| formula | space group | functional | remark | result | lab value |
|---|---|---|---|---|---|
| Li2PbGeSeS3 | Cm, no. 8 | r²SCAN | - | atomic volume 21.8 Å^3/atom | - |
| Pd2InHf | P4/mmm, no. 123 | LDA | - | N(E) within ~0.2 eV of EF 0.521 states/eV per atom; average Fermi velocity 4.149 10⁵ m/s | - |
| PbGe3 | Cmcm, no. 63 | BEEF-vdW | - | N(E) within ~0.2 eV of EF 0.140 states/eV per atom | - |
| LiSbTe2 | R-3m, no. 166 | GGA-PBEsol | - | bulk modulus B0 36 GPa | - |
| BaCdF4 | Cmcm | LDA | doubtful: it includes the strain energy of another functional's geometry | formation energy per atom -3.10 eV per atom | - |
| Ti3Zn2Sn | P4/mmm, no. 123 | GGA-PBEsol | - | lowest q = 0 optical phonon frequency ν_opt (minus sign if imaginary) 86.11 cm⁻¹ | - |
| NiCu2Al3 | P-3m1, no. 164 | GGA-PBEsol | - | bulk modulus B0 148 GPa | - |
| Ba2TiZrO6 | Amm2 | HSE06 | - | theoretical band gap Eg 4.38 eV | Ba2TiZrO6 (alloy, Pm-3m): band gap = 3.3 eV (diffuse reflectance) |
| TaRuRhGa | F-43m, no. 216 | PET-OMat-S (machine-learned potential) | - | elastic tensor component C11 114.6 GPa; elastic tensor component C12 267.4 GPa; elastic tensor component C44 83.56 GPa | - |
| ScVO4 | P2/c, no. 13 | PET-OMAD-S+D3(BJ) (machine-learned potential) | - | bulk modulus B0 179 GPa | ScVO4 (zircon, I41/amd): bulk modulus = 178 GPa (300 K, high-pressure powder XRD) |
| Al5AgSe8 | F-43m | GGA-PBEsol | doubtful | static dielectric constant ε0 13.6 | - |
| MnFeCo6B4 | Amm2, no. 38 | r²SCAN | - | formation energy per atom -0.26 eV per atom | - |